Computed values

In₂PSb (space group No. 160), +1.6% equibiaxial strain in (11-20) / PBEsol / calculated band gap E_g 0.00 eV
galena (PbS), initial space group Pmmn / PBE / calculated band gap E_g 0.59 eV; vs experiment: band gap = 0.4 eV (bulk)
spinel Sn3N4 (space group Fd-3m) / r2SCAN / calculated band gap E_g 0.94 eV; vs experiment: band gap = 1.6 eV (powder, soft X-ray absorption and emission spectroscopy)
YAH (YAlO₃), -2.4% strain along the [1-100] axis, no transverse cell relaxation / TPSS / calculated band gap E_g 4.01 eV
NaMgAs (space group No. 129), (001)-plane biaxial strain: -2.25%, cell clamped out of plane / PBEsol / calculated band gap E_g 1.11 eV
SnSi₅C₆ (space group No. 156), P = 5 GPa / GFN1-xTB (tight binding) / calculated band gap E_g 1.82 eV
Co₃NiSi₈ (space group No. 47) / SCAN / calculated band gap E_g 0.00 eV
CdZn₂STe₂ (space group No. 8) / HSE06 / calculated band gap E_g 1.63 eV